First-principles data

- Ca2Mn2O2SSe (space group P1): hybrid DFT (HSE06) calculated widest gap near the Fermi level 3.323 eV, calculated gap between filled and empty levels 3.323 eV, largest spin moment on one atom 4.107 μB
- MoSiC2 (space group P1), Si_Mo^{×} defect (site 1 of 3), 24 atoms/cell: hybrid DFT (HSE06) density of states within about 0.4 eV of the Fermi level 0.180 states/eV per atom
- ordered CdSe0.8Te0.2 (space group I-4), Te_i^{×} defect, 30-atom supercell, elemental reference states: DFT (LDA) (remark: doubtful: it includes the strain energy of another functional's geometry) formation energy 1.55 eV
- LiH2N (space group C2/c), two-dimensional (2D) nanosheet, layer number N = 1: rVV10 electron affinity 1.78 eV
- wolframite InTaO4 (space group P2/c), Pt_Ta defect, x_Pt = 25%: r²SCAN+D3(BJ)-ATM net spin moment of the cell 1 μB, largest spin moment on one atom 0.326 μB
- rock-salt PbTe, Ti_Pb defect, 1-in-16 replacement: DD-RSH-CAM (remark: doubtful) calculated widest gap near the Fermi level 1.135 eV, calculated gap between filled and empty levels 1.135 eV; vs observed: undoped PbTe (rock salt, Fm-3m): band gap 0.19 eV (4 K, earlier experiment)
- Co8Al (space group I4/mmm), (100) surface, 11.1 Å thin film: BLYP net magnetic moment 1.36 μB/atom
- ScZnIn (space group P-62m), (10-10) surface, 19.7 Å thin film: DFT-PBEsol work function 3.98 eV
- Al4HfZr2C6 (space group R3m), In substituting for Al (site 2 of 4), 1 in 16: DFT (r2SCAN) density of states within about 0.4 eV of the Fermi level 0.132 states/eV per atom
- ZrNbSn (space group I4/mmm): OFR2 density of states within about 0.4 eV of the Fermi level 0.605 states/eV per atom
- SnGe2SSe2 (space group P1): DFT (LDA) (remark: doubtful: the k-points may have missed a band edge, or a crossing of bands) calculated gap between filled and empty levels 0.141 eV
- RbKAg2Te2 (space group P-3m1): DFT-PBEsol calculated band gap 0.44 eV
- CsGdSe2 (space group R-3m): DFT (r2SCAN) volume 33.3 Å³/atom
- Hg3Zn5S8 (space group Pm), neutral Hg vacancy (site 1 of 3), 32-atom cell: DFT (r2SCAN) (remark: doubtful: the moment doesn't fit the electron count, so bands are partly filled on this k-mesh) net spin moment of the cell 0.980 μB, largest spin moment on one atom 0.273 μB
- CdZnSe2 (space group I-42d): r²SCAN+D4 calculated widest gap near the Fermi level 1.394 eV, calculated gap between filled and empty levels 1.394 eV; vs observed: CdZnSe2 (alloy, F-43m): band gap 2.1 eV (experimental value quoted from Adachi's 2009 compilation)
- FePtCu2 (space group I-4m2), (100) surface, 5.5 Å thin film: PBEsol+DMFT largest lasting moment of a d shell in the paramagnet 2.884 μB, largest instantaneous moment of a d shell 2.974 μB